Simulation summary

## TiSn3Se8, sheet
PBEsol results
average distance from each atom to its closest neighbor: 2.640 Å
geometric thickness (center to center of the outermost atoms): 3.211 Å
a-axis length: 3.705 Å
b: 13.11 Å
mean distance between the titanium site and the 6 closest atoms: 2.576 Å

## monoclinic CuP2WSe6 in C2
rev-vdW-DF2 results
remark: doubtful: a missing or small moment may come from starting with too little spin, or none
mean atomic volume: 22.2 Å3/atom

## hexagonal CSe2 (carbon diselenide) in P63/mmc
HSE06 results
density of electronic states g(E) within roughly 0.2 eV on either side of the Fermi level: 0.505 states/eV per atom

## rhombohedral Pb2Si7C in R3m
r2SCAN results
density of electronic states g(E) within roughly 0.2 eV on either side of the Fermi level: 0.136 states/eV per atom

## 1:2 ordered perovskite barium magnesium tantalate
HLE17 results
remark: doubtful
m_h* (harmonic average over directions): 1.554 m0

## Fe5MnSi2 in P-4m2
SevenNet-l3i5 (machine-learned potential) results
G_Hill: 68.55 GPa
Young's modulus (Voigt–Reuss–Hill average): 187.7 GPa
elastic stiffness c11: 394.4 GPa
elastic stiffness c12: 106.3 GPa
elastic stiffness c13: 224.8 GPa
elastic stiffness c33: 254.2 GPa

## monoclinic Cs2HfF4Cl2 in C2/m
PBEsol results
G_Hill: 5.92 GPa
Young's modulus (Voigt–Reuss–Hill average): 15.69 GPa
polycrystalline P-wave velocity: 2.271 km/s
isotropic aggregate V_S: 1.156 km/s
Debye characteristic temperature from elastic data: 132.6 K

## Al5PAs3Sb in Imm2
MS-PBEl results
remark: doubtful
m_h* (harmonic average over directions): 0.429 m0

## CrPd12Sn3 in P4/mmm
r2SCAN results
net magnetic moment μ: 0.19 μB per atom

## Sc3Pt2Ga in Immm
r2SCAN results
E_f: -1.15 eV per atom

## rutile titania
optPBE-vdW results
m_h* (harmonic average over directions): 2.920 m0
measured: TiO2 (anatase, I41/amd): hole mass 0.8 m_e

## pyrochlore Y2V2O7, +2.25% equibiaxial strain in (111)
SevenNet-0 (machine-learned potential) results
E(ε) − E(0): 7.344 meV/atom
direction-averaged in-plane stress σ_ip (positive for tension): 4.339 GPa

## orthorhombic Pd2AgAuZn in Cmcm
PBEsol results
mean atomic volume: 15.1 Å3/atom

## orthorhombic Si5Ge4Sn in Imm2
PBEsol results
mean atomic volume: 22.3 Å3/atom

## tetragonal Co2B (dicobalt boride) in I4/mcm, uniaxial [110] strain of +0.5%
HSE12s results
remark: doubtful: the cell isn't fully relaxed
mean atomic volume: 9.5 Å3/atom
measured: unstrained Co2B (I4/mcm): volume 8.85 Å³/atom (diffraction)

## Fe2CuCo2NiGa2 in P-4m2
vdW-DF-cx results
remark: doubtful: it includes the strain energy of another functional's geometry
E_f: -0.10 eV per atom

## orthorhombic La4NiPdN4 in Cmmm
LDA results
density of electronic states g(E) within roughly 0.2 eV on either side of the Fermi level: 0.217 states/eV per atom

## tetragonal ScNbP2 in P4/mmm
HSE06 results
density of electronic states g(E) within roughly 0.2 eV on either side of the Fermi level: 0.399 states/eV per atom
⟨v_F⟩: 8.324 10⁵ m/s

## tetragonal Ba2Pb4TiO8 in I4/mmm
PBEsol results
average electron effective mass: 0.38 m0

## Cs2ZnSi in Cmcm, -2% biaxial strain in the (001) plane
HSE06 results
maximum first-shell Cs–neighbour separation r_max: 4.354 Å
perpendicular strain ε_⊥ along the (001) normal: 1.840 %

## tetragonal CuGa4AlTe8 in P-42m, uniaxial [001] strain of -3%
r2SCAN results
mean atomic volume: 30.1 Å3/atom

## tetragonal Ba2AgAuTe2F2 in P-4m2
SevenNet-l3i5 (machine-learned potential) results
softest optical mode frequency at q = 0 (negative if unstable): -27.05 cm-1

## hexagonal ReTe2 (rhenium ditelluride) in P-6m2
rev-vdW-DF2 results
remark: without LO-TO splitting
ω_max(Γ): 216 cm-1

## tetragonal VS (vanadium monosulfide) in I41md
MACE-MPA-0 (machine-learned potential) results
mean atomic volume: 13.0 Å3/atom
measured: VS (P63/mmc): volume 14.21 Å³/atom (diffraction)